Computed values

According to r²SCAN, Ru$_3$Cu$_2$Al$_5$ [P2/m] has an energy of formation of -0.64 eV per atom.
According to mBEEF, Sc3PtGa5 [P-62m] has a volume of 17.3 Å³ per atom.
According to RPA@r2SCAN, VGaO$_2$ [R$\bar{3}$m] has an energy of formation of -1.84 eV per atom.
At the HSE06+D3 level, Xe [Fm-3m] shows a mean electron mass of 0.45 electron masses.
According to WC, Zr2HgAl [P4/mmm] has a computed band gap of 0.00 eV.
According to HSE06, Ag$_2$MgSnS$_4$ [Ama2] has a computed smallest direct gap of 1.453 eV.
According to PBEsol, Pt$_2$Co$_5$Ni$_3$ [P3m1] (10 GPa) has a change in volume of -3.749 %.
At the GFN1-xTB (tight binding) level, Cu$_7$Pb [Fm$\bar{3}$m] shows a lowest optical phonon at the zone centre (negative if imaginary) of 31.08 cm⁻¹.
At the PBEsol level, MgNi$_2$O$_4$ [I4$_1$/a] (ferromagnetic (110) planes stacked antiferromagnetically) shows a volume of 9.8 Å³ per atom.
According to r2SCANh, CaGaF5 [Immm] has a computed band gap of 8.01 eV.
According to HLE16, SnC2N2Se2 [P-1] (on the lattice of SnC2N2S2) has a computed smallest direct gap of 2.678 eV.
At the MACE-MPA-0 (machine-learned potential) level, ZnInAlSeTe$_3$ [P1] (remark: without LO-TO splitting) shows a top optical phonon of 313 cm⁻¹.
According to HSE06, Pt$_3$Ni$_3$Zn$_2$ [Pmmm] has a net moment of 0.37 μB per atom.
According to CHGNet 0.3.0 (machine-learned potential), RbCNS [Pbcm] has a volume of 25.2 Å³ per atom.
According to PET-MAD-S 1.6 (machine-learned potential), NbAuMg [P6$_3$/mmc] (remark: without LO-TO splitting) has a top optical phonon of 282 cm⁻¹.
According to rev-vdW-DF2, manganese ditelluride [Cmce] (+0.8% (001) biaxial strain) has a volume of 25.8 Å³ per atom. Measurements on unstrained MnTe2 (Pa-3) find a volume of 27.89 Å³/atom (diffraction).